Simulation summary

Calculations on tetragonal Na5NiSC2 (No. 123) (keeping the Na5NiSO2 lattice) with DFT-PBEsol yield a net magnetic moment μ of 0.11 μB per atom.
Calculations on monoclinic ordered Ta0.5Nb0.5WAs4 (No. 8) ((100)-plane biaxial strain: -3%, cell clamped out of plane) with DFT-r2SCAN yield a N(E) within ~0.4 eV of EF of 0.287 states/eV per atom, an E(ε) − E(0) of 37.72 meV atom⁻¹ and a direction-averaged in-plane stress σip (positive for tension) of -12.35 GPa.
With DFT-PBE, we obtain for monoclinic YAl3O6 (No. 12) an average volume per atom of 11.7 Å3/atom.
With DFT-PBE, we obtain for MoRu (P4/mmm) a mass per unit volume of 11.05 g/cm³, a mean nearest-neighbour distance of 2.747 Å, a cell parameter a of 2.774 Å, a c of 3.847 Å and a mean Mo-site bond distance (CN = 14) of 2.912 Å.
With DFT-PBE, we obtain for trigonal InAuSb2 (No. 156) a lowest zone-center optical phonon frequency (negative if imaginary) of 26.88 cm^-1.
With DFT-PBEsol, we obtain for cubic LuYOsMg (No. 216) (uniaxial strain ε = -0.8% along [110]) a N(E) within ~0.2 eV of EF of 0.592 states/eV per atom, a mean Fermi velocity ⟨vF⟩ of 4.606 10⁵ m/s, an E(ε) − E(0) of 0.317 meV atom⁻¹ and a uniaxial stress σ (positive in tension) of -0.630 GPa.
Calculations on cubic Laves phase LaAl2 (Fd-3m) with AM05 (remark: doubtful: it includes the strain energy of another functional's geometry) yield a ΔEf of -0.50 eV atom⁻¹. Experiment gives it a formation enthalpy of -150.7 kJ/mol.
Calculations on Hf2ZrTiO8 (Amm2) with DFT-PBEsol yield a ΔEf of -3.36 eV atom⁻¹.
With r²SCAN+D4, we obtain for trigonal ordered Mg0.5Zn0.5O (No. 156) (under biaxial strain of -3% in the (10-10) plane) an electron band mass of 0.34 m_0.
With optB88-vdW, we obtain for CdAl2SiO6 (P-3m1) a mh* (harmonic average over directions) of 1.405 m_0.
With DFT-PBEsol, we obtain for Fe3NiB2 (Cmcm) a N(E) within ~0.4 eV of EF of 0.826 states/eV per atom, a spin polarization around the Fermi energy of -18.14 % and a highest spin moment of any atom of 1.805 μB.
With HSEsol, we obtain for alpha-NaFeO2-type NaInO2 (keeping the CuInO2 lattice) a theoretical lowest direct band-gap energy E_dir of 2.573 eV. When unstrained NaInO2 (rhombohedral delafossite, R-3m) is measured, the band gap is 3.9 eV (powder, diffuse reflectance spectroscopy).
With DFT-HSE06, we obtain for orthorhombic KLaTi2O6 (No. 38) (under biaxial strain of -0.5% in the (001) plane) a theoretical lowest direct band-gap energy E_dir of 3.575 eV.
Calculations on hexagonal La2In (No. 194) (keeping the Gd2In lattice) with DFT-PBE yield a N(E) within ~0.2 eV of EF of 1.277 states/eV per atom.
Calculations on trigonal ordered AlTe0.5Se0.25S0.25 (No. 156) (keeping the Ga4Te2SeS lattice) with PBE+D3(BJ) yield a mean nearest-neighbour distance of 2.524 Å and a mean Al-site bond distance (CN = 4) of 2.545 Å.
With MACE-MPA-0 (machine-learned potential), we obtain for LaYAlScO6 (R3) a shear modulus (VRH average) of 60.77 GPa, a Hill Young's modulus EH of 156.3 GPa, a stiffness matrix element C11 of 246.2 GPa, a stiffness matrix element C12 of 103.2 GPa, a stiffness matrix element C13 of 53.39 GPa and a stiffness matrix element C33 of 199.1 GPa.